compound  symmetry  case  theory  remark  result  lab value
Ag2PbGeO4  P-3m1  at 4 GPa  DFT-LDA  -  volume 14 Å³ per atom  -
HfWO4  I-4m2  -  r2SCAN meta-GGA  -  density of states within about 0.2 eV of the Fermi level 0.444 states/eV per atom  -
TiSnTe4  P3m1  -  LDA+SOC  -  density of states within about 0.2 eV of the Fermi level 0.694 states/eV per atom  -
SnGe2Si3N8  Pm  +2% uniaxial strain along [001], other dimensions held  DFT (PBE)  -  calculated smallest direct gap 2.156 eV  -
MgZnO2  R3m  -1.6% biaxial strain in the (0001) plane  DFT (PBE)  -  static dielectric constant 8  -
PbSi7  I-42m  -  r2SCAN+rVV10  -  shear modulus (Hill average) 55.79 GPa; Young's modulus (Hill average) 137.3 GPa; elastic constant C11 140.7 GPa; elastic constant C12 56.79 GPa; elastic constant C13 57.17 GPa; elastic constant C33 140.9 GPa  -
TeGeO4  Cmmm  -  DFT (PBE)  -  electron effective mass 0.85 electron masses  -
wurtzite BeSe  -  -  DFT (PBEsol)  -  elastic constant C33 180.3 GPa; elastic constant C44 43.95 GPa  -
InGaN2  P3m1  +2.4% uniaxial strain along [0001], other dimensions held  GFN1-xTB (tight binding)  without LO-TO splitting  highest zone-center phonon 442 cm⁻¹  -
2H-SiC  P63mc  started as wurtzite  WC  -  shear modulus (Hill average) 186.8 GPa; Young's modulus (Hill average) 436.4 GPa; elastic constant C11 500.5 GPa; elastic constant C12 107.3 GPa; elastic constant C13 52.48 GPa  SiC (alpha, P63mc): shear modulus = 180 GPa (ceramic, 298 K, sintered, nearly fully dense, B and C sintering aids); SiC (mixed 4H and 6H, P63mc): Young's modulus = 440 GPa (ceramic, 1 wt% C added, 0.22 wt% O in powder, mainly 6H)
GaN  -  +0.75% biaxial strain in the (0001) plane  PBE+D3(BJ)  -  volume 12 Å³ per atom  unstrained GaN (P63mc): volume = 11.52 Å³/atom (diffraction)
beta′-AgZn  Pm-3m  +2.25% uniaxial strain along [110]  DFT (PBEsol)  doubtful: the k-mesh, or the interpolation on it, may be too coarse  density 9.484 g/cm³; mean distance to the nearest neighbour 2.696 Å; shortest distance from Ag to its first shell of neighbours 2.696 Å; longest distance from Ag to its first shell of neighbours 2.709 Å; mean transverse strain -0.891 %  -
TaVSe5  I4mm  -  PBE+SOC  -  calculated band gap 0.0 eV  -
CdBe4S4Te  R3m  -  MACE-MPA-0 (machine-learned potential)  -  lowest optical phonon at the zone centre (negative if imaginary) 42.04 cm⁻¹  -
Sn2Si3Ge5  Imm2  -1% biaxial strain in the (001) plane  DFT (PBE)  -  lattice constant a 4.083 Å; lattice constant b 20.48 Å; lattice constant c 5.864 Å; density 4.638 g/cm³; mean distance to the nearest neighbour 2.457 Å; shortest distance from Ge to its first shell of neighbours 2.403 Å  -
TiCoPtAl  Pmmm  -  DFT (PBEsol)  -  volume 14 Å³ per atom  -